Computed values

1. LaPd4Pt2Sb (P-4m2): PET-MAD-S 1.6 (machine-learned potential) volume 17.6 A^3/atom
2. rhombohedral Al3Fe8 (R-3m, #166): EAM (force field) volume 12.6 A^3/atom
3. monoclinic Sn2Nb2Te5SSe2 (Cm, #8): r2SCAN+rVV10 volume 28.7 A^3/atom
4. tetragonal Pd3Sc2Mg (P4/mmm, #123): MACE-MPA-0 (machine-learned potential) volume 17.5 A^3/atom
5. monoclinic HgCd3SeTe3 (Cm, #8): r2SCAN+rVV10 volume 33.1 A^3/atom
6. orthorhombic Zn4NiPtLa2 (Amm2, #38): HISS volume 19.7 A^3/atom
7. tetragonal Al8PtNiCo4Ru2 (I4/mmm, #139): PBEsol volume 12.3 A^3/atom
8. monoclinic Co4Mn4Si3Ge (Pm, #6): PBEsol volume 11.7 A^3/atom
9. monoclinic ordered Sn0.75Si0.25O2 (P2/m, #10): PBEsol volume 11.0 A^3/atom
10. rhombohedral Zn4SSe2Te (R3m, #160): Stillinger-Weber (force field) volume 23.7 A^3/atom
11. tetragonal Cu2Zr2SiGeAs2 (P-4m2, #115): r²SCAN volume 16.4 A^3/atom
12. orthorhombic NiCu2O3 (Pmmn, #59): r²SCAN (remark: not the ground state) volume 9.8 A^3/atom
13. orthorhombic CaSrNH (Imma, #74): PBEsol volume 17.4 A^3/atom
14. orthorhombic MoNb5 (Cmmm, #65): MACE-MPA-0 (machine-learned potential) volume 17.7 A^3/atom
15. Ca2SiS4 (Fddd): PET-OMat-S (machine-learned potential) volume 24.5 A^3/atom
16. tetragonal VTiGe (P4/nmm, #129): r2SCAN+rVV10 volume 14.8 A^3/atom
17. PtCu2Al (I-4m2): PBEsol volume 12.9 A^3/atom
18. orthorhombic In4Au6Pd5Cu (Fmmm, #69): PBEsol volume 16.5 A^3/atom
19. LiLuPtGe (F-43m): r²SCAN volume 16.5 A^3/atom
20. tetragonal Ag5Se4 (I4/m, #87): PET-MAD-S 1.6 (machine-learned potential) volume 25.5 A^3/atom
21. orthorhombic ordered Al0.5In0.5N (Cmmm, #65): PBEsol volume 13.4 A^3/atom
22. triclinic Ga2AlSe3 (P-1, #2): LDA volume 23.7 A^3/atom
23. monoclinic GaAgMg2Se3S (Cm, #8): r²SCAN volume 24.6 A^3/atom
24. rhombohedral PtZnLa2O6 (R-3, #148): r²SCAN volume 12.5 A^3/atom
25. triclinic MoV6 (P-1, #2): r²SCAN volume 13.6 A^3/atom
26. orthorhombic Nb2CN (Imm2, #44): PET-OMAD-S (machine-learned potential) volume 11.0 A^3/atom
27. MnP-type FeAs (Pnma): PBEsol (remark: not the ground state) volume 12.8 A^3/atom [experiment: volume 13.81 Å³/atom (diffraction)]
28. trigonal Rh2Ir7 (P-31m, #162): r²SCAN volume 14.1 A^3/atom
29. orthorhombic ZrSc2O (Cmmm, #65): r²SCAN volume 17.6 A^3/atom
30. Ca2Cu8Sb3As (Amm2): r²SCAN volume 17.5 A^3/atom
31. monoclinic TaZr2Se5Te (Cm, #8): r2SCAN+D3(BJ) volume 25.2 A^3/atom
32. cubic BiCu3S4 (P-43m, #215): PBEsol volume 19.8 A^3/atom